Ca2(C2O4)Cl2·2H2O (C2/m, No. 12) by r2SCAN => electronic contribution to the dielectric constant 2.77, ionic dielectric constant ε_ion 3.53, optical index n 1.66, optical birefringence 0.141, below-bandgap Fresnel reflectance 0.062, electronic polarisability 16.7 Å³ per formula unit; vs expt.: refractive index 1.725 (at 589 nm, greatest principal value, optical mineralogy)
quartz (SiO2) (P3221, No. 154) by r2SCAN => electronic contribution to the dielectric constant 2.38, ionic dielectric constant ε_ion 2.08, optical index n 1.54, optical birefringence 0.009, below-bandgap Fresnel reflectance 0.046, electronic polarisability 2.85 Å³ per formula unit; vs expt.: electronic permittivity 2.4 (α-quartz), refractive index 1.544 (quartz, optical frequencies), size of the birefringence 0.009 (quartz (amethyst), single crystal)
spinel Co2SiO4 by r2SCAN+U and HSE06 => electronic contribution to the dielectric constant 3.79, ionic dielectric constant ε_ion 5.15, optical index n 1.95, optical birefringence 0.000, below-bandgap Fresnel reflectance 0.103, electronic polarisability 7.79 Å³ per formula unit; vs expt.: Co2SiO4 (beta (modified spinel), Imma): refractive index 1.95 (at 589 nm, greatest principal value)
GaCr3HfSe8 (R3m, No. 160) by HSE06 => electronic contribution to the dielectric constant 8.78, optical index n 2.96, optical birefringence 0.087, below-bandgap Fresnel reflectance 0.245, electronic polarisability 50.6 Å³ per formula unit
CuInZrS3 (Cmcm, No. 63) by r2SCAN => electronic contribution to the dielectric constant 11.2, optical index n 3.34, optical birefringence 0.291, below-bandgap Fresnel reflectance 0.291, electronic polarisability 23.4 Å³ per formula unit, highest polar longitudinal optical phonon frequency 328 1/cm
Tl2P2S6 (Immm) by r2SCAN => electronic contribution to the dielectric constant 5.35, ionic dielectric constant ε_ion 14.2, optical index n 2.31, optical birefringence 0.246, below-bandgap Fresnel reflectance 0.157, electronic polarisability 36.2 Å³ per formula unit
LaZnAl11O19 (P63mc, No. 186) by r2SCAN => electronic contribution to the dielectric constant 3.31, ionic dielectric constant ε_ion 9.17, optical index n 1.82, optical birefringence 0.003, below-bandgap Fresnel reflectance 0.084, electronic polarisability 31.0 Å³ per formula unit
Ag5VO4F2 (Amm2) by r2SCAN => electronic contribution to the dielectric constant 5.16, ionic dielectric constant ε_ion 6.74, optical index n 2.27, optical birefringence 0.138, below-bandgap Fresnel reflectance 0.151, electronic polarisability 23.8 Å³ per formula unit
Tl6SCl4 (P4/mnc, No. 128) by HSE06 => electronic contribution to the dielectric constant 5.99, optical index n 2.45, optical birefringence 0.146, below-bandgap Fresnel reflectance 0.176, electronic polarisability 47.2 Å³ per formula unit
In4SiS4 (Cc) by r2SCAN and r2SCAN+rVV10 => electronic contribution to the dielectric constant 11.2, ionic dielectric constant ε_ion 24.4, optical index n 3.35, optical birefringence 0.497, below-bandgap Fresnel reflectance 0.292, electronic polarisability 42.1 Å³ per formula unit
AgAuCl4 (C2/c, No. 15) by HSE06 => electronic contribution to the dielectric constant 4.06, optical index n 2.01, optical birefringence 0.303, below-bandgap Fresnel reflectance 0.113, electronic polarisability 17.3 Å³ per formula unit
Li2ZrTeO6 (R3, No. 146) by HSE06 => electronic contribution to the dielectric constant 3.78, optical index n 1.94, optical birefringence 0.035, below-bandgap Fresnel reflectance 0.103, electronic polarisability 12.3 Å³ per formula unit
In3PS3 (Pmn21, No. 31) by r2SCAN and r2SCAN+rVV10 => electronic contribution to the dielectric constant 6.32, ionic dielectric constant ε_ion 5.04, optical index n 2.51, optical birefringence 0.042, below-bandgap Fresnel reflectance 0.185, electronic polarisability 28.0 Å³ per formula unit
Sr2CaP2 (Cmc21, No. 36) by HSE06 => electronic contribution to the dielectric constant 6.19, optical index n 2.49, optical birefringence 0.022, below-bandgap Fresnel reflectance 0.182, electronic polarisability 22.5 Å³ per formula unit
MgV2O4 (Cm, No. 8) by r2SCAN+U and HSE06 => electronic contribution to the dielectric constant 4.32, ionic dielectric constant ε_ion 7.44, optical index n 2.08, optical birefringence 0.122, below-bandgap Fresnel reflectance 0.123, electronic polarisability 9.37 Å³ per formula unit
TbO(OH) (P21/m, No. 11) by HSE06 => electronic contribution to the dielectric constant 3.37, optical index n 1.84, optical birefringence 0.062, below-bandgap Fresnel reflectance 0.087, electronic polarisability 4.72 Å³ per formula unit